First-principles data

PBEsol predicts that monoclinic RbC$_2$N$_2$Br (C2/m, no. 12) (biaxially strained by -2.25% in the (001) plane) has a d$_{max}$ from Br to its first coordination shell of 2.096 Å. r²SCAN gives chalcopyrite CuBSe$_2$ (I-42d, no. 122) (+3% [110] uniaxial strain, lateral dimensions fixed) an avg. NN distance r$_{NN}$ of 2.171 Å, a shortest Cu–X distance (X in the first shell) of 2.392 Å and a d$_{max}$ from Cu to its first coordination shell of 2.430 Å. HSE06 predicts that tetragonal GaZr$_5$ (P4/mmm, no. 123) has a density of states N(E) averaged over approximately E$_F$ ± 0.2 eV of 1.007 states/eV per atom. PET-OMat-S (machine-learned potential) predicts that tetragonal PdPtFeTa (I-4m2, no. 119) has a min. optical phonon freq. at Γ (imag. as negative) of 120.0 1/cm. r²SCAN predicts that InGa3AsSb3 (Cm) has a V/N of 23.4 Å³ per atom. HSE06 predicts that tetragonal Au$_3$CuAg$_4$As$_4$ (I-42m, no. 121) (remark: without LO-TO splitting) has a highest Γ-point phonon frequency of 192 1/cm. r²SCAN predicts that tetragonal Au$_3$Mo$_2$Mg (P4/mmm, no. 123) (same cell size and shape as MgMo$_2$Rh$_3$) has a ρ$_{0λ}$ along c of 21.72 10⁻¹⁶ Ω m². WC gives cubic TaHf$_3$C (Pm-3m, no. 221) a formation energy per atom of -0.22 eV atom⁻¹. r²SCAN predicts that tetragonal WTaGeSi$_3$ (P4mm, no. 99) has a min. optical phonon freq. at Γ (imag. as negative) of 139.1 1/cm. PBEsol gives CuNO3 (R-3c) a Debye temperature (elastic) of 333.8 K. TM gives tetragonal Au$_3$Ni (I4/mmm, no. 139) a V/N of 15.5 Å³ per atom. r2SCAN+D3(BJ)-ATM predicts that orthorhombic VNO$_2$F$_6$ (Cmmm, no. 65) (P = 2 GPa) has a V/N of 11.4 Å³ per atom. evGW0@r2SCAN predicts that orthorhombic AlPS$_4$ (I222, no. 23) has a computed energy gap of 4.67 eV. OFR2 predicts that cubic RhTiAs (F-43m, no. 216) has a V/N of 16.6 Å³ per atom. Measurements on RhTiAs (Pnma) find a volume of 14.88 Å³/atom (diffraction). SevenNet-l3i5 (machine-learned potential) gives monoclinic Bi$_2$Sr$_2$O$_2$Te$_3$ (C2/m, no. 12) (remark: without LO-TO splitting) a highest Γ-point phonon frequency of 514 1/cm. HSE06 gives tetragonal VY$_2$AsO$_8$ (I-4m2, no. 119) a computed energy gap of 5.06 eV.